Pt2Al (Pmma): theory against experiment

Formation energy
- calculated, r²SCAN: -0.905 eV/atom
- experiment: -264 kJ/mol, or -0.9121 eV/atom (formation enthalpy, quoted from the de Boer 1988 and Pretorius 1991 compilations)